{"formula": "C14 Laves phase Fe2Nb", "xc": "r2SCAN0", "atomic volume [Å^3/atom]": 14.5}
{"formula": "zircon gadolinium vanadate", "xc": "BLYP", "remark": "in its own antiferromagnetic order", "total magnetic moment per atom [Bohr magnetons per atom]": 0.00}
{"formula": "ceria (CeO2)", "sg": "Fm-3m", "xc": "revPBE", "length of lattice vector a [Å]": 5.494, "measured": "a = 5.413 Å (fluorite, powder, XRD)"}
{"formula": "alunite (Al3H6KO14S2)", "xc": "HSE06+D3, Reuss's bound, as under hydrostatic pressure", "bulk modulus [GPa]": 62}
{"formula": "hexagonal Co2Al5 intermetallic", "sg": "P63/mmc", "xc": "PBE+D3", "ΔHf [eV atom⁻¹]": -0.47, "measured": "formation enthalpy = -70 kcal/mol (298 K)"}
{"formula": "cubic perovskite KMnF3", "sg": "Pm-3m", "xc": "DFT-PBE", "elastic stiffness c33 [GPa]": 99.9, "elastic stiffness c44 [GPa]": 23.1, "elastic stiffness c66 [GPa]": 23.1, "measured": "C44 = 25.6 GPa (cubic, single crystal, Brillouin scattering)"}
{"formula": "delafossite CrO2Pd", "xc": "optB86b-vdW", "m_spin(Cr) [μ_B]": 2.18, "measured": "ordered moment = 2.2 μB (delafossite, single crystal, for Cr, 2 K, single-crystal neutron diffraction)"}
{"formula": "AlV4S8", "sg": "F-43m", "xc": "MS2", "m_spin(V) [μ_B]": 1.52}
{"formula": "monoclinic WO3", "sg": "P21/c", "case": "on the r2SCAN structure", "xc": "QSGW with the vertex", "calculated min. direct gap [eV]": 3.82, "measured": "smallest direct gap = 3.5 eV (direct optical gap, photoelectrochemical)"}
{"formula": "FeSiO3", "sg": "Pbca", "xc": "RPBE, Reuss's bound, as under hydrostatic pressure", "bulk modulus [GPa]": 79, "measured": "bulk modulus = 101 GPa (ferrosilite (orthopyroxene))"}
{"formula": "cubic Laves phase GdRh2", "xc": "B3LYP", "total magnetic moment per atom [Bohr magnetons per atom]": 2.33, "measured": "saturation moment per atom = 2.27 μB (cubic Laves)"}
{"formula": "tetragonal CeC2", "sg": "I4/mmm", "xc": "revPBE+D3", "ΔHf [eV atom⁻¹]": -0.12, "measured": "formation enthalpy = -97.1 kJ/mol (tetragonal, 298 K)"}
{"formula": "CeCu2Si2", "sg": "I4/mmm", "xc": "rev-vdW-DF2", "ΔHf [eV atom⁻¹]": -0.56}
{"formula": "H-form phosphorus pentoxide", "xc": "LAK", "length of lattice vector a [Å]": 9.941, "c [Å]": 13.363, "measured": "a = 10.31, c = 13.3 Å (M-P2O5 (molecular lattice, P4O10 molecules), single crystal, X-ray diffraction)"}
{"formula": "Na6Si3OS8", "sg": "P21/c", "case": "on the r2SCAN structure", "xc": "LC-ωPBE", "calculated min. direct gap [eV]": 9.85}
{"formula": "zircon-type erbium phosphate", "xc": "B3LYP", "remark": "4f levels left out", "calculated bandgap energy [eV]": 8.23}